r2SCAN0 predicts that the sodium strontium tin fluoride NaSr7Sn8F48 (Fm-3m, no. 225) has a computed band gap of 0.00 eV. an optimally tuned hybrid with spin-orbit coupling predicts that defect chalcopyrite ZnGa2S4 (I-4) has a computed band gap of 4.04 eV. G0W0 with spin-orbit coupling gives Ag2SiF6 (C2/m, no. 12) a computed band gap of 6.04 eV. TASK predicts that ordered BaZr0.75Ti0.25O3 (I4mm, no. 107) has a computed band gap of 3.61 eV. HSE gives the indium titanium oxide In2Ti2O7 (C2/m, no. 12) a computed band gap of 4.88 eV. HSE predicts that Bi5TiNbWO15 (C2, no. 5) has a computed band gap of 3.11 eV. HSE gives the lanthanum gold chloride La4AuCl3 (R-3m, no. 166) a computed band gap of 0.00 eV. HSE predicts that ordered Mg0.5Hg0.5SnP2 (I-4, no. 82) has a computed band gap of 1.35 eV. HSE predicts that AgAl3As2Se2 (C2, no. 5) has a computed band gap of 1.77 eV. HSE gives the strontium silver scandium oxide Sr2AgScO4 (P21/c, no. 14) a computed band gap of 3.12 eV. GGA-PBEsol predicts that Y3Zr2Sb3 (P63/mcm) has a computed band gap of 0.00 eV. r²SCAN gives the uranium molybdenum carbide UMoC2 (Pnma, no. 62) a computed band gap of 0.00 eV. HSE gives orthorhombic GdScO3 a computed band gap of 6.19 eV. G0W0 with spin-orbit coupling predicts that the bismuth tantalum oxide BiTaO4 (Pbcn, no. 60) has a computed band gap of 3.90 eV. Measurements on BiTaO4 (P-1) find a band gap of 3.06 eV (powder, UV-vis diffuse reflectance). HSE gives NaTi(CO3)(PO4) (P21) a computed band gap of 4.63 eV. r²SCAN gives the yttrium gallium sulfide Y2GaS (Cmcm, no. 63) a computed band gap of 0.00 eV. r²SCAN predicts that PbSb2O6 (Pnma) (no spin) has a computed band gap of 2.56 eV. As measured, PbSb2O6 (P-31m) has an optical gap of 3.54 eV (taking the edge as indirect, at an unstated temperature, by diffuse reflectance, on a powder). HSE gives ordered PbZr0.125Ti0.875O3 (Pm-3m, no. 221) a computed band gap of 2.80 eV. HSEsol gives Rb24Cd7SnI40 (I-4m2) a computed band gap of 3.07 eV. HSE predicts that CuIn3Sb2Te2 (Cm) has a computed band gap of 0.45 eV. HSE predicts that the scandium aluminum nitride Sc2AlN (C2/c, no. 15) has a computed band gap of 0.00 eV. HSE predicts that the magnesium vanadium oxide Mg2VO3 (P-3m1, no. 164) has a computed band gap of 3.22 eV. r2SCAN+rVV10 gives LiInSe2 (Pna21) a computed band gap of 2.17 eV. In the lab, it shows a band gap of 2.86 eV. HSE gives LaCuW2O8 (P-1) a computed band gap of 2.93 eV.